Calculated properties

DFT (PBEsol) run on PbGe (space group F-43m), -0.8% uniaxial strain along [111] finished: calculated band gap = 0.00 eV
PBE+D3(BJ) run on TaReS2Se2 (space group P3m1) finished: cell volume per atom = 19.0 Å^3/atom
SevenNet-0 (machine-learned potential) run on RuRhNi2Al4 (space group R-3m) finished: lowest optical phonon frequency at Γ (imaginary shown as negative) = 93.26 cm⁻¹
DFT-LDA run on LiAg3 (space group I4/mmm) (remark: doubtful: it includes the strain energy of another functional's geometry) finished: formation enthalpy = -0.13 eV/atom
DFT (PBEsol) run on V6GaSi (space group Pm-3), -4.5% biaxial strain in the (001) plane finished: cell volume per atom = 12.3 Å^3/atom
rSCAN run on strontiofluorite (SrF2) (remark: doubtful) finished: lowest optical phonon frequency at Γ (imaginary shown as negative) = 227.8 cm⁻¹
CHGNet 0.3.0 (machine-learned potential) run on kesterite Cu2ZnGeSe4, -1.5% biaxial strain in the (100) plane finished: cell volume per atom = 22.4 Å^3/atom; vs measured: unstrained Cu2ZnGeSe4 (I-42m): volume = 21.73 Å³/atom (diffraction)
SevenNet-l3i5 (machine-learned potential) run on cubic perovskite BaMoO3 (space group Pm-3m) finished: bulk modulus B_0 = 147 GPa
DFT (PBEsol) run on Mg3Cu5 (space group C222), +2% uniaxial strain along [001], other dimensions held finished: D(E) averaged from about 0.2 eV below to about 0.2 eV above E_F = 0.317 states/eV per atom, strain energy = 2.419 meV per atom, axial stress under uniaxial loading (tensile positive) = 3.097 GPa
MACE-MPA-0 (machine-learned potential) run on InLiSe (space group C2/m) finished: cell volume per atom = 28.6 Å^3/atom
DFT (PBE) run on BaSrNb2O6 (space group Fm-3m) finished: cell volume per atom = 13.9 Å^3/atom
r2SCAN meta-GGA run on cubic CaZrO3, at 3 GPa finished: a-axis length = 4.088 Å, crystallographic density D_x = 4.357 g/cm³, average nearest-neighbor distance = 2.214 Å, minimum first-shell distance around Zr = 2.044 Å, distance from zirconium to the furthest atom in its first coordination sphere = 2.044 Å, ΔV/V = -1.702 %; vs measured: CaZrO3 (Pm-3m) at ambient pressure: a = 4.02 Å (diffraction); CaZrO3 (perovskite type, Pnma) at ambient pressure: density = 4.621 g/cm³ (X-ray cell volume)
BLYP run on Ta2CO (space group P-6m2) (remark: doubtful: it includes the strain energy of another functional's geometry) finished: formation enthalpy = -1.17 eV/atom
MACE-MPA-0+D3(BJ) (machine-learned potential) run on wurtzite ZnSe (space group P63mc) finished: cell volume per atom = 22.9 Å^3/atom; vs measured: volume = 22.39 Å³/atom (diffraction)
DFT (PBEsol) run on LaB12Ge (space group P4/mmm) finished: cell volume per atom = 10.1 Å^3/atom
MACE-MPA-0 (machine-learned potential) run on Au9InSnSb (space group P4mm) finished: cell volume per atom = 19.6 Å^3/atom